Sr2InF7 (P21/c): calculated and measured properties

Volume
- calculated, a learned potential, on a structure that the potential relaxed and DFT didn't, by a learned potential, on a structure that it relaxed and DFT didn't: 13.66 Å³/atom
- expt.: 13.81 Å³/atom (diffraction)